First-principles data

We ran r²SCAN+U on NiO9Rh2Sr3 (space group P-3m1) (remark: metallic, and in good metals electrons carry most of the heat) and found that its bulk over shear modulus is 2.15, its longitudinal sound speed is 6.51 km/s, its transverse sound speed is 3.49 km/s, its mean sound speed is 3.89 km/s, its Debye temperature is 505 K and its minimum lattice thermal conductivity is 1.4 W/(m K). We ran r2SCAN meta-GGA on In2O6W (space group Pnnm) and found that its bulk over shear modulus is 2.54, its longitudinal sound speed is 5.12 km/s, its transverse sound speed is 2.60 km/s, its mean sound speed is 2.92 km/s, its Debye temperature is 366 K and its minimum lattice thermal conductivity is 1.0 W/(m K). When Y3Ge3Si2 (space group P-62m) is calculated with r2SCAN meta-GGA (remark: metallic, and in good metals electrons carry most of the heat), the bulk over shear modulus is 1.60, the longitudinal sound speed is 5.22 km/s, the transverse sound speed is 3.05 km/s, the mean sound speed is 3.38 km/s, the Debye temperature is 366 K and the minimum lattice thermal conductivity is 0.83 W/(m K). We ran r2SCAN meta-GGA on FePt2Ag (space group P4/mmm) (remark: metallic, and in good metals electrons carry most of the heat) and found that its bulk over shear modulus is 2.88, its longitudinal sound speed is 4.18 km/s, its transverse sound speed is 2.03 km/s, its mean sound speed is 2.29 km/s, its Debye temperature is 275 K and its minimum lattice thermal conductivity is 0.75 W/(m K). When Ac(OH)3 (space group P63/m) is calculated with r2SCAN meta-GGA, the bulk over shear modulus is 2.88, the longitudinal sound speed is 3.66 km/s, the transverse sound speed is 1.78 km/s, the mean sound speed is 2.00 km/s, the Debye temperature is 266 K and the minimum lattice thermal conductivity is 0.80 W/(m K). When La2RhBi4 (space group P-4m2) is calculated with r²SCAN+rVV10 (remark: metallic, and in good metals electrons carry most of the heat), the bulk over shear modulus is 3.01, the longitudinal sound speed is 3.02 km/s, the transverse sound speed is 1.45 km/s, the mean sound speed is 1.63 km/s, the Debye temperature is 156 K and the minimum lattice thermal conductivity is 0.34 W/(m K). We ran r2SCAN meta-GGA on Cr4NiV5 (space group P4/mmm) (remark: metallic, and in good metals electrons carry most of the heat) and found that its bulk over shear modulus is 2.22, its longitudinal sound speed is 5.80 km/s, its transverse sound speed is 3.08 km/s, its mean sound speed is 3.44 km/s, its Debye temperature is 440 K and its minimum lattice thermal conductivity is 1.2 W/(m K). We ran r²SCAN+rVV10 on CuInGeSe4 (space group I-4) and found that its bulk over shear modulus is 1.98, its longitudinal sound speed is 3.55 km/s, its transverse sound speed is 1.95 km/s, its mean sound speed is 2.17 km/s, its Debye temperature is 221 K and its minimum lattice thermal conductivity is 0.48 W/(m K). We ran r2SCAN meta-GGA on Ag5Sb (space group P-62m) (remark: metallic, and in good metals electrons carry most of the heat) and found that its bulk over shear modulus is 4.26, its longitudinal sound speed is 3.48 km/s, its transverse sound speed is 1.47 km/s, its mean sound speed is 1.66 km/s, its Debye temperature is 187 K and its minimum lattice thermal conductivity is 0.51 W/(m K). In experiments on LaH3 (Fm-3m), the Debye temperature is 241.5 K (cubic, calorimetric). When fcc lanthanum trihydride is calculated with r2SCAN meta-GGA, the bulk over shear modulus is 2.45, the longitudinal sound speed is 4.80 km/s, the transverse sound speed is 2.46 km/s, the mean sound speed is 2.76 km/s, the Debye temperature is 372 K and the minimum lattice thermal conductivity is 1.1 W/(m K). As measured, AgBiCa (P63mc) has a Debye temperature of 185 K (single crystal, calorimetric, low-temperature Cp/T fit with T^3 and T^5 terms). We ran r²SCAN+rVV10 on AgBiCa (space group P63/mmc) (remark: metallic, and in good metals electrons carry most of the heat) and found that its bulk over shear modulus is 2.09, its longitudinal sound speed is 3.20 km/s, its transverse sound speed is 1.73 km/s, its mean sound speed is 1.93 km/s, its Debye temperature is 192 K and its minimum lattice thermal conductivity is 0.41 W/(m K). When calcium metaphosphate (space group Cc) is calculated with r2SCAN meta-GGA, the bulk over shear modulus is 2.01, the longitudinal sound speed is 6.03 km/s, the transverse sound speed is 3.30 km/s, the mean sound speed is 3.68 km/s, the Debye temperature is 468 K and the minimum lattice thermal conductivity is 1.3 W/(m K). We ran r2SCAN meta-GGA on GePtTm (space group Pnma) (remark: metallic, and in good metals electrons carry most of the heat) and found that its bulk over shear modulus is 2.32, its longitudinal sound speed is 4.13 km/s, its transverse sound speed is 2.16 km/s, its mean sound speed is 2.42 km/s, its Debye temperature is 271 K and its minimum lattice thermal conductivity is 0.67 W/(m K). We ran r2SCAN meta-GGA on Sc5ZrCu4 (space group P4/mmm) (remark: metallic, and in good metals electrons carry most of the heat) and found that its bulk over shear modulus is 1.98, its longitudinal sound speed is 5.30 km/s, its transverse sound speed is 2.91 km/s, its mean sound speed is 3.24 km/s, its Debye temperature is 366 K and its minimum lattice thermal conductivity is 0.89 W/(m K). When MoO6Pr2 (space group I41/acd) is calculated with r2SCAN meta-GGA, the bulk over shear modulus is 2.19, the longitudinal sound speed is 5.45 km/s, the transverse sound speed is 2.90 km/s, the mean sound speed is 3.25 km/s, the Debye temperature is 395 K and the minimum lattice thermal conductivity is 1.0 W/(m K). We ran r2SCAN meta-GGA on CCrSi2WY2 (space group Cm) (remark: metallic, and in good metals electrons carry most of the heat) and found that its bulk over shear modulus is 1.57, its longitudinal sound speed is 6.03 km/s, its transverse sound speed is 3.54 km/s, its mean sound speed is 3.92 km/s, its Debye temperature is 455 K and its minimum lattice thermal conductivity is 1.1 W/(m K).